tetradymite-type Sb2SeTe2 [R-3m], -0.8% biaxial strain in the (0001) plane
functional: PET-OMAD-S+D3(BJ) (machine-learned potential)
volume per atom: 27.9 Å³/atom
lab value: unstrained Sb2SeTe2 (R-3m): volume = 30.32 Å³/atom (302 K, diffraction)

WO3 [P4/nmm]
functional: HSE06@PBE
calculated direct gap Eg,dir: 2.183 eV
lab value: WO3 (P21/c): smallest direct gap = 3.5 eV (direct optical gap, photoelectrochemical)

Ga3AlN4 [P-43m]
functional: DFT-LDA
volume per atom: 10.9 Å³/atom

Ge3Sn2C3 [P3m1], P = 4 GPa
functional: DFT (PBEsol)
average DOS within approximately ±0.2 eV of the Fermi level: 0.309 states/eV per atom

In5P3As2 [I-4m2]
functional: DFT (PBEsol)
remark: doubtful: it includes the strain energy of another functional's geometry
formation enthalpy: -0.18 eV atom⁻¹

Cs2PtH6 [Fm-3m]
functional: DFT (PBE)
calculated direct gap Eg,dir: 3.889 eV

ZrPCl [P3m1], (0001) biaxial strain, ε = +0.8%
functional: GLLB-SC
calculated band-gap energy: 3.04 eV

Ti4PtZn [C2/m]
functional: SevenNet-0 (machine-learned potential)
GH: 20.18 GPa
Hill-averaged Young's modulus: 57.63 GPa